Simulation summary

tetragonal HfCuGe in P4/nmm, no. 129
functional: PBEsol
phonon-limited resistivity at 300 K: 12.0 μΩ cm

hexagonal NaLuO2 in P63/mmc, no. 194, +2% uniaxial strain along [1-100]
functional: PET-OMAD-S (machine-learned potential)
energy relative to the unstrained cell: 4.338 meV/atom
uniaxial stress, positive in tension: 5.149 GPa

trigonal Sr3SSe2 in P-3m1, no. 164, at 1 GPa
functional: PBEsol
static dielectric constant: 11.2

rhombohedral Ba3MgO4 in R-3c, no. 167
functional: HSE12s
theoretical band gap: 3.57 eV

orthorhombic LaYO3 in Imma, no. 74
functional: r²SCAN
energy relative to the Pnma structure: 36.86 meV/atom

monoclinic TaNbV3 in Cm, no. 8, at 6 GPa
functional: HSE12s
volume: 14.7 Å³/atom

monoclinic Sr2LaNbO6 in C2/m, no. 12
functional: SCAN0
theoretical band gap: 5.79 eV

rhombohedral AuAg in R-3m, no. 166
functional: HSE06
density of states within about 0.2 eV of the Fermi level: 0.231 states/eV per atom
mean Fermi velocity: 15.90 10⁵ m/s

orthorhombic MoCu4Al in Cmmm, no. 65
functional: r²SCAN
theoretical band gap: 0.00 eV

cubic Hf4GeC3 in Pm-3m, no. 221
functional: MS2
density of states within about 0.4 eV of the Fermi level: 0.154 states/eV per atom

W3Rh2Pt in P4/mmm
functional: HSE06
remark: without LO-TO splitting
highest zone-center phonon frequency: 208 cm-1

SrSi4O9 in C2
functional: WC
remark: doubtful: it includes the strain energy of another functional's geometry
formation energy: -2.84 eV/atom

Hg2Mg3S4Se in R3m
functional: r²SCAN
mean electron effective mass: 0.15 m_e

tetragonal MoMgZn2 in P4/mmm, no. 123
functional: PBEsol
bulk modulus: 108 GPa

tetragonal SrCa2LaNi in P4/mmm, no. 123, -2.25% biaxial strain in the (100) plane, other dimensions held
functional: PBEsol
density of states within about 0.2 eV of the Fermi level: 0.790 states/eV per atom
energy relative to the unstrained cell: 8.712 meV/atom
mean in-plane stress, positive in tension: -1.908 GPa

orthorhombic Sr2IrGe in Amm2, no. 38
functional: r²SCAN
lattice constant a: 4.326 Å
lattice constant b: 4.794 Å
lattice constant c: 10.85 Å
density: 6.497 g/cm³
mean distance to the nearest neighbour: 2.798 Å

trigonal GaAl5PAs5 in P3m1, no. 156
functional: HSEsol
theoretical band gap: 2.04 eV

CdHgZnS3 in Pmm2
functional: r²SCAN
lowest optical phonon at the zone centre (negative if imaginary): 24.31 cm⁻¹
mean lattice thermal conductivity at 300 K: 1.763 W/(m K)
mean lattice thermal conductivity at 300 K with a single isotope of each element: 1.792 W/(m K)

tetragonal ordered CuIn0.5Al0.5S2 in I-42m, no. 121, -4.5% uniaxial strain along [001]
functional: PET-OMAD-S (machine-learned potential)
lowest optical phonon at the zone centre (negative if imaginary): 67.69 cm⁻¹

WC-type MoN
functional: LDA (VWN)
density of states within about 0.2 eV of the Fermi level: 0.547 states/eV per atom
mean Fermi velocity: 6.259 10⁵ m/s

trigonal Na2ZrF6 in P-31m, no. 162
functional: r²SCAN
volume: 13.8 Å³/atom
lab value: Na2ZrF6 (P21/c): volume = 13.34 Å³/atom (diffraction)

trigonal CaScCu2Sn2 in P-3m1, no. 164
functional: r²SCAN+SOC
formation energy: -0.54 eV/atom

rhombohedral Cs4ZnP2 in R-3m, no. 166, +0.8% biaxial strain in the (0001) plane
functional: r²SCAN
lowest optical phonon at the zone centre (negative if imaginary): 31.34 cm⁻¹
mean electronic relative permittivity: 4.589
long-wavelength refractive index (mean over directions): 2.142

rhombohedral Y2BiTe in R-3m, no. 166
functional: PBEsol
bulk modulus: 63 GPa

tetragonal ordered Cd0.5Hg0.5S in P-4m2, no. 115, 2 + 2 superlattice
functional: Stillinger-Weber (force field)
volume: 25.0 Å³/atom

tetragonal MoRuCu in I4mm, no. 107, on the lattice of TaRuCu
functional: r²SCAN
mean distance to the nearest neighbour: 2.657 Å
mean distance from the Mo site to its 10 nearest neighbours: 2.689 Å

monoclinic CaInLiS3 in C2/m, no. 12
functional: PET-MAD-S 1.6 (machine-learned potential)
volume: 20.1 Å³/atom

cubic HfNbAl4 in F-43m, no. 216
functional: SCAN
density of states within about 0.2 eV of the Fermi level: 0.382 states/eV per atom

rhombohedral In2CoNiSb2 in R3m, no. 160, +1% biaxial strain in the (10-10) plane, other dimensions held
functional: r²SCAN
density of states within about 0.2 eV of the Fermi level: 0.318 states/eV per atom
energy relative to the unstrained cell: 2.730 meV/atom
mean in-plane stress, positive in tension: 2.138 GPa

rhombohedral Cs3TlF4 in R3m, no. 160, +1% biaxial strain in the (0001) plane
functional: GW (G0W0 from r²SCAN)
theoretical band gap: 6.69 eV

cubic CdO in Fm-3m, no. 225, -0.8% biaxial strain in the (001) plane
functional: r²SCAN
energy relative to the unstrained cell: 1.180 meV/atom
mean in-plane stress, positive in tension: -1.855 GPa
density of states within about 0.2 eV of the Fermi level: 0.041 states/eV per atom

CsNaPH in P3m1, at 2 GPa
functional: PBEsol+D4
lowest optical phonon at the zone centre (negative if imaginary): 113.7 cm⁻¹
mean electronic relative permittivity: 5.154
long-wavelength refractive index (mean over directions): 2.270